Simulation summary

rhombohedral In2LaO6Sc in R3, No. 146 by SevenNet-0 (machine-learned potential) → heat of formation -2.54 eV per atom
rhombohedral indium(II) telluride in R3m, No. 160 by PBE+D3(BJ) → heat of formation -0.27 eV per atom [experimental value: InTe (I4/mcm): formation enthalpy -17.2 kcal/mol (298 K)]
orthorhombic AgRb2Sb in Cmcm, No. 63 by GGA-PBEsol → heat of formation -0.36 eV per atom
orthorhombic CrFe2 in Fmmm, No. 69 by GGA-PBEsol (remark: not the ground state) → heat of formation 0.04 eV per atom
monoclinic ordered CoGe0.5Si0.5 in P21, No. 4 by PET-OMat-S (machine-learned potential) → heat of formation -0.38 eV per atom
hexagonal B3CIr6LuY in P-6m2, No. 187 by SevenNet-l3i5 (machine-learned potential) → heat of formation -0.48 eV per atom
monoclinic ordered Sb2Se1.5S1.5 in P2/m, No. 10 by PBEsol+D3(BJ) (remark: doubtful: it includes the strain energy of another functional's geometry) → heat of formation -0.31 eV per atom
rhombohedral InO3Sc in R-3, No. 148 by r2SCAN+rVV10 → heat of formation -2.89 eV per atom
monoclinic GeSi10Sn in Pm, No. 6 by revPBE (remark: doubtful: it includes the strain energy of another functional's geometry) → heat of formation 0.06 eV per atom
trigonal ordered Mg0.5Zn0.5O in P3m1, No. 156 by DFT-LDA (remark: doubtful: it includes the strain energy of another functional's geometry) → heat of formation -2.19 eV per atom
rhombohedral tantalum disulphide in R-3m, No. 166 by r²SCAN (remark: doubtful: it includes the strain energy of another functional's geometry) → heat of formation -1.19 eV per atom [experimental value: TaS2 (P63/mmc): formation enthalpy -354 kJ/mol (powder, Kubaschewski's thermochemical tables)]
ZrSiC2 in R3m by optB88-vdW (remark: doubtful: it includes the strain energy of another functional's geometry) → heat of formation -0.09 eV per atom
hexagonal Ag3Cd in P63/mmc, No. 194 by GGA-PBEsol → heat of formation -0.06 eV per atom
InGaSeTe in Cm, sheet, 1 layer by rev-vdW-DF2 → heat of formation -0.23 eV per atom
TiCuAl in P3m1 by r2SCAN+rVV10 → heat of formation -0.05 eV per atom
tetragonal sodium tetrahydridoborate in P42/nmc, No. 137 by r²SCAN (remark: doubtful: it includes the strain energy of another functional's geometry) → heat of formation -0.38 eV per atom [experimental value: NaBH4 (Fm-3m): formation enthalpy -188.6 kJ/mol (298 K)]
Ti3Nb in I4/mmm by SevenNet-0 (machine-learned potential) → heat of formation 0.03 eV per atom
triclinic ordered In0.5Al0.125Ga0.375P0.5As0.5 in P1, No. 1 by PET-OMat-S (machine-learned potential) → heat of formation -0.30 eV per atom
tetragonal ordered PbSe0.375S0.125Te0.5 in I4/mmm, No. 139 by DFT-LDA (remark: doubtful: it includes the strain energy of another functional's geometry) → heat of formation -0.45 eV per atom
wurtzite indium monoantimonide by DFT-LDA (remark: doubtful: it includes the strain energy of another functional's geometry) → heat of formation -0.05 eV per atom [experimental value: InSb (zincblende, F-43m): formation enthalpy -30.5 kJ/mol (300 K)]
tetragonal Be2CaGe2 in P4/nmm, No. 129 by r2SCAN+D3(BJ) (remark: doubtful: it includes the strain energy of another functional's geometry) → heat of formation -0.31 eV per atom
Hf4ZnSn in C2/m by PET-OMat-S (machine-learned potential) → heat of formation -0.22 eV per atom
Ta8BC3 in P422 by TPSS (remark: doubtful: it includes the strain energy of another functional's geometry) → heat of formation -0.31 eV per atom
orthorhombic B4HfMg in Pmmm, No. 47 by r²SCAN → heat of formation -0.59 eV per atom